Calculated properties

1. TiNbRu2 (space group P4/mmm), neutral Ru-on-Ti antisite, 32-atom cell: DFT (PBE) density of states within about 0.4 eV of the Fermi energy 0.871 states/eV per atom
2. tetragonal Al5P2As3 (space group I-4m2, tetragonal), (100)-oriented surface, t_film = 4.0 Å: DFT (PBEsol) calculated electronic band gap 1.90 eV
3. trigonal Na2PdC2 (space group P-3m1, trigonal): DFT (PBE) calculated widest band gap in the vicinity of the Fermi level 0.838 eV, calculated energy of the lowest unoccupied state relative to the highest occupied state 0.838 eV; vs lab value: smallest direct gap 2.09 eV (powder, diffuse reflectance)
4. YAl2Si2 (space group P-3m1), (11-20) surface, 4.2 Å film: DFT (PBEsol) workfunction 3.98 eV
5. C49 HfSi2 (space group Cmcm, orthorhombic): DFT (PBEsol) lattice constant a 3.652 angstrom, cell length b 14.36 angstrom, unit-cell parameter c 3.637 angstrom; vs lab value: a = 3.677, b = 14.55, c = 3.649 Å (X-ray diffraction, on the paper's own axes)
6. orthorhombic NiSi (space group Pmmn, orthorhombic), point defect Pt_Ni, site fraction 1/16: DFT (PBEsol) density of states within about 0.4 eV of the Fermi energy 0.274 states/eV per atom
7. rhombohedral BaSrF4 (space group R-3m, rhombohedral): DFT (PBE) incompressibility 58 GPa
8. tetragonal TiTaCo6 (space group P4/mmm, tetragonal), point defect Hf_Ta, site fraction 1/4: DFT-LDA substitutional energy 0.12 eV
9. monoclinic Co3Cu2 (space group C2/m, monoclinic): DFT (PBEsol) calculated electronic band gap 0.00 eV
10. shandite-type Ni3Pb2Se2 (space group R-3m, rhombohedral), point defect Ga_Pb (8-fold site), 12.5% Ga substitution: DFT-LDA (remark: doubtful) density of states within about 0.4 eV of the Fermi energy 0.540 states/eV per atom
11. monoclinic Ti2BC (space group P21/m, monoclinic), (100)-oriented surface, t_film = 8.7 Å: DFT (PBE) (remark: doubtful: it includes the strain energy of another functional's geometry) surface energy σ 1.58 J/m2
12. WVS4 (space group P-6m2), Br substituting for S (next to 3 V), 25% Br: DFT-LDA total magnetic moment per cell 0.000 μB, maximum local spin moment 0.000 μB
13. tetragonal Pb3S2Se (space group I4/mmm, tetragonal), point defect Bi_Se, site fraction 1/5: r2SCAN meta-GGA lattice constant a 4.285 angstrom, unit-cell parameter c 18.25 angstrom, mean dopant-site bond length (CN = 6) 3.125 angstrom, ΔV_atom/V_atom 1.100 %
14. L12 Fe3Pt (space group Pm-3m), (111) surface, 4.3 Å film: DFT (PBE) surface energy σ 1.90 J/m2
15. monoclinic Si6GeC5 (space group Pm, monoclinic): PW91 density of states within about 0.4 eV of the Fermi energy 0.082 states/eV per atom
16. tetragonal RbNaClI (space group P4mm, tetragonal), (110)-oriented surface, t_film = 12.9 Å: DFT (PBE) electron affinity χ 1.87 eV
17. orthorhombic TaNbSb2 (space group Imm2, orthorhombic), (100)-oriented surface, t_film = 9.2 Å: DFT (PBE) workfunction 4.48 eV
18. Mg2PtSi (space group P63/mmc), (10-10) surface, 7.4 Å film: DFT (PBEsol) (remark: doubtful: the k-mesh, or the interpolation on it, may be too coarse) density of states within about 0.2 eV of the Fermi energy 0.456 states/eV per atom
19. MgO (space group Fm-3m), (110) surface, 4.5 Å film: DFT (PBEsol) surface energy σ 2.45 J/m2; vs lab value: MgO (Fm-3m): mean surface energy 1 J/m² (298 K, in vacuum or inert gas)
20. monoclinic Hf2Te3S3 (space group Pm, monoclinic): r2SCAN+D3(BJ)-ATM calculated electronic band gap 0.00 eV
21. rhombohedral MgZnSi2O6 (space group R3, rhombohedral), point defect Sb_Si (site 1 of 2), site fraction 1/8: DFT-LDA total magnetic moment per cell 0.925 μB, maximum local spin moment 0.229 μB
22. tetragonal Si2CGe (space group P-4m2, tetragonal), point defect Bi_Ge, site fraction 1/8: PET-OMat-S (machine-learned potential) substitutional energy 2.02 eV
23. Fe3Ge (space group Pm-3m), (111) surface, 4.2 Å film: DFT-LDA workfunction 4.59 eV
24. CuPt-ordered Ga2AsSb (space group R3m), (11-20) surface, 8.5 Å film: DFT-LDA calculated electronic band gap 0.77 eV; vs lab value: bulk GaAs0.5Sb0.5 (alloy, F-43m): band gap 0.81 eV